Calculated properties

Q: What does DFT (LDA) give for TlInNP (R3m, #160) (remark: doubtful)?
A: The avg. Fermi velocity v_F is 4.129 10⁵ m/s.

Task: estimate the DFT (PBEsol) result for half-Heusler MnNiSb.
Answer: mean atomic volume 16.9 Å3/atom
In the lab, MnNiSb (F-43m) shows a volume of 17.29 Å³/atom (diffraction).

Task: estimate the DFT (PBEsol) result for Tl2MgZnH6 (Fm-3m, #225).
Answer: formation energy from the elements 0.16 eV per atom

Task: estimate the DFT (PBEsol) result for RbKSn2O3 (R-3m, #166) (ε_biax = -1% in the (0001) plane) (remark: without LO-TO splitting).
Answer: highest-frequency Γ mode without LO–TO splitting 695 1/cm

Q: What does DFT (PBE) give for Al2B3N4P (Imm2, #44) (shear strain of +2.25% between the [001] and [100] directions) (remark: doubtful)?
A: The harmonic average of the effective mass of holes over crystal directions is 0.418 m_0.

Task: estimate the DFT (PBEsol) result for B2 ruthenium monoaluminide (Pm-3m, #221).
Answer: density of states N(E) averaged over approximately E_F ± 0.2 eV 0.786 states/eV per atom, avg. Fermi velocity v_F 5.623 10⁵ m/s, Voigt–Reuss–Hill shear modulus 113.9 GPa, isotropic Young's modulus in the Voigt–Reuss–Hill (VRH) scheme 291.2 GPa, C11 335.1 GPa and C12 161.2 GPa
Measurements on it find a shear modulus of 106 GPa (polycrystal, experimental column of Table 8) and a Young's modulus of 267 GPa (B2).

Q: What does rev-vdW-DF2 give for In2Ge2O5 (P-3m1, #164)?
A: The m_e* is 0.18 m_0.

Task: estimate the DFT (r2SCAN) result for C15b MgCu4Sn (uniaxial ε_[110] = +2%, ε_⊥ = 0).
Answer: density of states N(E) averaged over approximately E_F ± 0.2 eV 0.146 states/eV per atom, energy relative to the unstrained structure 3.202 meV atom⁻¹ and applied uniaxial stress (σ > 0 for tension) 3.866 GPa

Task: estimate the HSE06@PBE result for SbAlO3 (P4mm, #99) (under 2 GPa).
Answer: calculated E_gap 2.15 eV

Task: estimate the HSE06@PBE result for a 2D sheet of PbSnS2 (+0.75% in-plane biaxial strain) (remark: doubtful).
Answer: ionization energy 5.15 eV

Task: estimate the DFT (PBEsol) result for ZrRuGe2Si2 (C2) (-2% uniaxial strain along [010]).
Answer: largest Zr–ligand distance in the first coordination shell 2.781 Å and ⟨ε_⊥⟩ 0.611 %

Task: estimate the PBE+D3(BJ) result for TeSe5 (C2, #5).
Answer: calculated smallest valence-to-conduction band gap at the same k-point 0.205 eV

Q: What does PET-MAD-S 1.6 (machine-learned potential) give for Si2GeSn (P-4m2) (+0.5% biaxial strain in the (110) plane)?
A: The mean atomic volume is 24.5 Å3/atom.

Task: estimate the DFT (r2SCAN) result for a sheet of GaSe.
Answer: formation energy from the elements -0.69 eV per atom

Task: estimate the PET-OMat-S (machine-learned potential) result for KScSn2O6 (Pmm2, #25) (ε_biax = +0.75% in the (010) plane).
Answer: energy relative to the unstrained structure 0.953 meV atom⁻¹ and mean biaxial stress (tension positive) 1.418 GPa

Q: What does DFT (PBE) give for LuVSi2 (Cmmm, #65)?
A: The formation energy from the elements is -0.56 eV per atom.

Task: estimate the CHGNet 0.3.0 (machine-learned potential) result for C15 CaAl2 (Fd-3m, #227) (under 1 GPa).
Answer: wavenumber of the lowest-lying optical phonon at the Brillouin zone centre (negative if imaginary) 106.1 1/cm

Task: estimate the DFT (PBE) result for LiAgP2S6 (C2, #5) (remark: doubtful).
Answer: harmonic average of the effective mass of holes over crystal directions 1.013 m_0

Q: What does DFT (PBEsol) give for Ca2ZrTiO6 (P4/mmm)?
A: The calculated E_gap is 1.66 eV.

Q: What does DFT (PBEsol) give for CuAu-I ordered Ga0.5In0.5As (P-4m2, #115)?
A: The ρ is 5.467 g/cm³, the mean NN distance is 2.513 Å, the unit-cell parameter a is 4.146 Å, the unit-cell parameter c is 5.908 Å and the average In-site bond length (4 nearest neighbors) is 2.615 Å.

Q: What does vdW-DF-cx give for CrPtS4 (P2/m) (+3% biaxial strain in the (100) plane)?
A: The density of states N(E) averaged over approximately E_F ± 0.2 eV is 0.419 states/eV per atom, the spin polarization around the Fermi energy is 31.24 % and the largest atomic spin magnetic moment is 2.816 μ_B.

Task: estimate the DFT (PBEsol) result for Zr3CN2 (P-3m1, #164).
Answer: mean atomic volume 12.1 Å3/atom

Q: What does DFT (PBEsol) give for Fe2Co3Ni3 (P-4m2, #115)?
A: The mean atomic volume is 10.6 Å3/atom.

Q: What does DFT (PBEsol) give for Nb6CN5 (P2/m, #10)?
A: The formation energy from the elements is -1.12 eV per atom.

Q: What does hybrid DFT (HSE06) give for SrSnCO (P3m1, #156)?
A: The calculated E_gap is 1.24 eV.

Q: What does GFN1-xTB (tight binding) give for B2NAs (P-4m2, #115) (ε_biax = -0.5% in the (110) plane) (remark: without LO-TO splitting)?
A: The highest-frequency Γ mode without LO–TO splitting is 860 1/cm.

Q: What does DFT (PBEsol) give for TaTi2VSi4 (Pmm2) (at 4 GPa)?
A: The largest Si–ligand distance in the first coordination shell is 2.868 Å and the (V − V_0)/V_0 is -2.443 %.

Task: estimate the DFT (PBEsol) result for Lu2Mn2O7 (Fd-3m, #227).
Answer: Voigt–Reuss–Hill shear modulus 117.8 GPa, isotropic Young's modulus in the Voigt–Reuss–Hill (VRH) scheme 299.5 GPa, C11 375.4 GPa, C12 139.7 GPa, C44 117.8 GPa and largest atomic spin magnetic moment 2.449 μ_B

Task: estimate the DFT (r2SCAN) result for HfTi3MoN5 (R3m).
Answer: density of states N(E) averaged over approximately E_F ± 0.2 eV 0.454 states/eV per atom

Task: estimate the DFT (PBE) result for CsTlBrF2 (Imm2, #44) (+1% axial strain in the [001] direction).
Answer: mean atomic volume 29.5 Å3/atom

Q: What does DFT (PBEsol) give for YbGeP2 (P3m1) (at 2 GPa)?
A: The (V − V_0)/V_0 is -7.143 %.

Q: What does PBE0 give for In3P2As (P3m1) (-1% biaxial strain in the (0001) plane)?
A: The calculated E_gap is 1.83 eV.